When PdSb2 (Pa-3) is measured, the volume is 22.51 Å³/atom (diffraction). According to optB88-vdW, PdSb2 (palladium antimonide) (space group C2/c, monoclinic) has an average volume per atom of 27.0 A^3/atom.
According to LDA, PbGa2O4 (lead gallium oxide) (space group Cc, monoclinic) (-1.5% biaxial strain in the (001) plane) (remark: doubtful) has a harmonic mean of the directional hole effective masses of 2.044 m_e.
At the PBEsol level, Fe5Co4Ni (space group R-3m) (+2.25% biaxial strain in the (0001) plane) shows a lattice strain perpendicular to the (0001) planes of -1.188 %.
According to r2SCAN, In3PAsSb (space group P3m1, trigonal) has a lowest zone-center optical phonon frequency (negative if imaginary) of 34.85 1/cm.
According to r2SCAN, Hg2SeTe (space group R-3m, rhombohedral) (on the lattice of Pb2SeTe) has a DOS within ~0.2 eV of E_F of 0.689 states/eV per atom and an average band velocity magnitude at E_F of 4.572 10⁵ m/s.
According to PET-OMAD-S (machine-learned potential), In2GaAlSbAs3 (space group Pmm2, orthorhombic) (+2% uniaxial strain along [010], other dimensions held) has an E(ε) − E(0) of 3.080 meV atom⁻¹ and a longitudinal stress in uniaxial tension (+) or compression (−) of 1.825 GPa.
According to MACE-MPA-0 (machine-learned potential), V3Sb2 (vanadium antimonide) (space group R-3m, rhombohedral) has a formation energy per atom of -0.13 eV/atom.
According to PBEsol, Zr2Ti2NbN5 (zirconium titanium niobium nitride) (space group Immm, orthorhombic) (at 8 GPa) has a DOS within ~0.2 eV of E_F of 0.389 states/eV per atom.
According to PBE, intermetallic FeCo3PtNi3 (space group P4mm, tetragonal) (-1% uniaxial strain along [001]) has a net spin moment of 1.27 μB per atom.
When MgS (Fm-3m) is measured, the highest zone-centre phonon is 240 cm⁻¹ (infrared spectroscopy). According to PBEsol, wurtzite MgS (space group P63mc) (remark: without LO-TO splitting) has a highest phonon wavenumber at q = 0 (without LO–TO splitting) of 339 1/cm.
At the PW91 level, CoAgGe2 (cobalt silver germanide) (space group Pmn21, orthorhombic) (at 1.5 GPa) shows a DOS within ~0.2 eV of E_F of 0.398 states/eV per atom.
According to revPBE, hcp Ni (space group P63/mmc, hexagonal) (+3% biaxial strain in the (0001) plane, other dimensions held) has a lowest zone-center optical phonon frequency (negative if imaginary) of 133.6 1/cm.
In the lab, CsMgCl3 (P63/mmc) shows a band gap of 8.5 eV. According to HSE03, hexagonal perovskite CsMgCl3 has a computed minimum direct energy gap of 6.207 eV.
At the PBEsol level, chalcopyrite BeSiN2 (+1.6% uniaxial strain along [001], other dimensions held) shows an electron effective mass of 0.38 m_e.
At the PBEsol level, Ga3AlN4 (gallium aluminum nitride) (space group R-3m, rhombohedral) shows a formation energy per atom of -0.45 eV/atom.
According to r2SCAN, cubic RbPbI3 (space group Pm-3m, cubic) (on the lattice of CsPbI3) has an average nearest-neighbor distance of 3.438 angstrom and a Rb-site bond length averaged over the 12 nearest neighbours of 4.490 angstrom.